| Crystal | Symmetry | Case | Functional | Remark | Result | experiment |
|---|---|---|---|---|---|---|
| trigonal AuCuSn2 | P-3m1, #164 | uniaxially strained by -4.5% along [1-100] | DFT (PBE) | - | electronic density of states near the Fermi level (within about 0.2 eV) 0.353 states/eV per atom; mean magnitude of the group velocity on the Fermi surface 10.83 10⁵ m/s; tension-positive uniaxial stress -2.701 GPa | - |
| trigonal PdWTe4 | P-3m1, #164 | - | DFT-LDA | - | calculated band-gap energy 0.00 eV | - |
| Nb6CoCu | Pm-3 | +0.8% uniaxial strain along [001] | SevenNet-l3i5 (machine-learned potential) | - | volume per atom 16.8 Å³ per atom | - |
| trigonal ordered Sc0.5Ga0.5N | P3m1, #156 | - | DFT (PBE) | - | VRH shear modulus G 58.30 GPa; Young's modulus (Voigt–Reuss–Hill average) 154.3 GPa; elastic stiffness c11 242.3 GPa; elastic stiffness c12 106.3 GPa; elastic stiffness c13 105.5 GPa | - |
| trigonal HfZr2N3 | P-3m1, #164 | - | DFT (PBE) | - | volume per atom 12.0 Å³ per atom | - |
| Na3Cl2I | P-6m2 | - | DFT (PBE) | doubtful: it includes the strain energy of another functional's geometry | formation energy from the elements -1.59 eV atom⁻¹ | - |
| zinc-blende GaN | F-43m, #216 | - | GFN1-xTB (tight binding) | - | volume per atom 12.9 Å³ per atom | GaN (P63mc): volume 11.52 Å³/atom (diffraction) |
| wurtzite BP | P6_3mc, #186 | at p = 5 GPa | DFT (PBEsol) | without LO-TO splitting | top zone-centre optical mode 831 cm⁻¹ | BP (zinc blende, F-43m) at ambient pressure: highest zone-centre phonon 794 cm⁻¹ (300 K, Raman scattering) |
| AuBiCr2O6 | Pmm2 | - | DFT (PBE) | - | magnetization M 0.40 μ_B/atom | - |
| trigonal NbRe3S4Se4 | P3m1, #156 | - | PBE+D3(BJ) | - | crystallographic density Dx 8.357 g cm⁻³; average nearest-neighbor distance 2.460 Å; cell parameter a 3.226 Å; c 24.15 Å; average of the 6 shortest interatomic distances from the Re site 2.485 Å | - |
| α-CsCl | - | - | PBE+D3(BJ) | - | VRH shear modulus G 9.89 GPa; Young's modulus (Voigt–Reuss–Hill average) 24.87 GPa; elastic stiffness c11 35.55 GPa; elastic stiffness c12 7.84 GPa; elastic stiffness c44 7.87 GPa | shear modulus 10 GPa (cubic, 293 K, polycrystal average from single-crystal data), Young's modulus 25 GPa (cubic, 293 K, polycrystal average from single-crystal data), C11 36.4 GPa (cesium chloride), C12 8.82 GPa (CsCl type, single crystal, 298 K), C44 8.04 GPa (CsCl type, single crystal, 298 K) |
| trigonal GeBi2Sb2Te7 | P3m1, #156 | - | rev-vdW-DF2 | - | volume per atom 32.5 Å³ per atom | - |